First-principles data

## HfFe4Zn2Ge (No. 123)
r²SCAN results
formation energy: 0.1 eV per atom

## Bi5SbS4Te5 (No. 156)
HSE06+D3 results
lattice constant a: 4.192 Å
lattice constant c: 30.02 Å
density: 7.026 g/cm³
mean distance to the nearest neighbour: 2.915 Å
shortest distance from Te to its first shell of neighbours: 2.955 Å
longest distance from Te to its first shell of neighbours: 3.233 Å

## In3Al2N2As3 (R3m)
PBEsol results
formation energy: -0.1 eV per atom

## ScV2BSi (Cmcm)
PBE results
largest spin moment on one atom: 0.000 μB

## Cs3H2F (Cmcm)
HSE06 results
lattice constant a: 6.257 Å
lattice constant b: 18.79 Å
lattice constant c: 6.260 Å
density: 3.788 g/cm³
mean distance to the nearest neighbour: 3.071 Å
shortest distance from Cs to another atom: 3.009 Å

## RbLi3S2 (No. 12), +1.5% biaxial strain in the (100) plane
r²SCAN results
energy relative to the unstrained cell: 0.952 meV/atom
mean in-plane stress, positive in tension: 0.742 GPa

## Y6ScInN8 (P2/m), +1.6% uniaxial strain along [100]
SCAN results
calculated band gap: 0.9 eV

## cobalt monoselenide (No. 225)
LDA results
volume: 14 Å³ per atom
measured: CoSe (P63/mmc): volume 15.12 Å³/atom (diffraction)